Simulation summary

According to SevenNet-l3i5 (machine-learned potential), KLaTi2O6 (Fm-3m) has a bulk modulus of 171 GPa.

According to DFT-PBE, a sheet of Sb2SeTe2 (+1% biaxial strain in its plane) (remark: doubtful) has a calculated minimum direct band gap of 0.951 eV.

At the DFT-PBEsol level, Sr2Hg4CdTl intermetallic (R-3m, rhombohedral) shows an E_form of -0.42 eV per atom.

Measurements on Ni (Fm-3m) find a volume of 10.94 Å³/atom (diffraction). At the DFT-r2SCAN level, nickel (Ni) (Fm-3m, cubic) shows a mean atomic volume of 10.5 A^3/atom.

At the rVV10 level, AlB5N3P3 (Amm2) shows an E_form of -0.02 eV per atom.

At the DFT-PBE level, calcium titanium tin oxide (Ca2TiSnO6) (P4/mmm, tetragonal) (remark: doubtful) shows a directionally averaged hole effective mass (harmonic mean) of 1.196 m_0.

According to DFT-PBEsol, rutile nickel(II) fluoride has a lowest q = 0 optical phonon frequency ν_opt (minus sign if imaginary) of 67.18 1/cm.

According to MS2, yttrium aluminum nitride (YAlN2) (R3m, rhombohedral) has a calculated minimum direct band gap of 2.542 eV.

According to optB88-vdW, zinc nickel oxide (Zn2NiO3) (P-3m1, trigonal) has a largest local magnetic moment (spin contribution) of 1.520 Bohr magnetons.

At the mBJ level, gallium aluminum nitride (GaAl5N6) (P31m, trigonal) shows a CBM effective mass of 0.32 m_0.

At the PBE+D3 level, a 2D form of cadmium(II) fluoride (CdF2) (uniaxial strain of +3.2% parallel to the shortest primitive vector) shows an ionization potential of 8.74 eV.

At the DFT-PBEsol level, cobalt ruthenium silicide (CoRu2Si6) (P-3m1, trigonal) shows a DOS within ~0.2 eV of EF of 0.419 states/eV per atom.

According to SevenNet-0 (machine-learned potential), barium zirconium tin oxide (Ba3ZrSn2O9) (P4/mmm, tetragonal) (remark: without LO-TO splitting) has an ω_max(Γ) of 672 1/cm.

At the DFT (LDA) level, Sn2SSe3 (P-3m1) (+0.5% biaxial strain in the (0001) plane) shows a calculated Eg of 0.57 eV.

According to PW91, cubic perovskite CsHgF3 (Pm-3m, cubic) has a calculated Eg of 0.65 eV.

At the PET-OMat-S (machine-learned potential) level, cubic vanadium monocarbide ((001) plane strained biaxially by -1%) (remark: without LO-TO splitting) shows an ω_max(Γ) of 596 1/cm.